Simulation summary

orthorhombic Y2In3N5 (space group Immm); r2SCAN; cell volume per atom: 13.5 Å3/atom
rhombohedral Tl3AsS3 (space group R3m), +2% biaxial strain in the (11-20) plane; PBEsol; electron effective mass: 0.34 m0
Sn3Pb9Si4 (space group P3m1); PBEsol; density: 7.180 g/cm3; average nearest-neighbor distance: 2.738 Å; lattice parameter a: 4.500 Å; c: 30.77 Å; average Pb-site bond length (4 nearest neighbors): 2.884 Å
BiAlO3 (space group I4/mcm); LDA; calculated minimum direct energy gap: 1.638 eV
Li2VNbO6 (space group R3); PET-OMat-S (machine-learned potential); bulk modulus B_0: 98 GPa
WMo2S6, sheet, +1.2% biaxial strain in its plane; HSE06; calculated minimum direct energy gap: 1.853 eV
cassiterite (SnO2); PBE; calculated minimum direct energy gap: 0.637 eV; vs expt.: band gap = 3.7 eV (rutile, 0 K)
rhombohedral GaAlAsSb (space group R3m), at 2 GPa; PBE; volumetric strain: -3.288 %
orthorhombic Ga2SeS (space group Pmn21); PBE; density: 4.077 g/cm3; average nearest-neighbor distance: 2.383 Å; lattice parameter a: 3.795 Å; lattice parameter b: 5.789 Å; c: 9.286 Å; average Ga-site bond length (4 nearest neighbors): 2.438 Å
chalcopyrite CuGaTe2, -1.6% biaxial strain in the (001) plane; PET-OMAD-S (machine-learned potential); cell volume per atom: 26.6 Å3/atom
orthorhombic Ti4Si3Ge (space group Pmmm); PET-OMat-S (machine-learned potential); heat of formation: -0.51 eV/atom
hexagonal LaRu3Si2 (space group P6/mmm); MACE-MPA-0 (machine-learned potential); cell volume per atom: 17.0 Å3/atom; vs expt.: LaRu3Si2 (P63/m): volume = 16.55 Å³/atom (diffraction)
ZnLaScO4 (space group I4mm); PBEsol; hole effective mass (harmonic mean over directions): 0.705 m0
trigonal GeSi11 (space group P3m1); SevenNet-l3i5 (machine-learned potential); arithmetic mean of the Voigt and Reuss shear moduli: 46.86 GPa; Young's modulus (Voigt–Reuss–Hill average): 119.8 GPa; elastic stiffness c11: 157.8 GPa; elastic stiffness c12: 59.83 GPa; elastic stiffness c13: 52.92 GPa; elastic stiffness c33: 164.2 GPa
tetragonal Sr2HfZrO6 (space group I4/m); MACE-MPA-0+D3(BJ) (machine-learned potential); softest optical mode frequency at q = 0 (negative if unstable): -84.42 cm-1
bcc Ta; PBE; electronic density of states near the Fermi level (within about 0.2 eV): 1.349 states/eV per atom; average Fermi velocity: 5.883 10⁵ m/s; arithmetic mean of the Voigt and Reuss shear moduli: 65.68 GPa; Young's modulus (Voigt–Reuss–Hill average): 177.1 GPa; elastic stiffness c11: 263.8 GPa; elastic stiffness c12: 160.1 GPa; vs expt.: shear modulus = 70 GPa, Young's modulus = 185 GPa (annealed), C11 = 267 GPa (single crystal, 300 K), C12 = 158.2 GPa (0 K, adiabatic)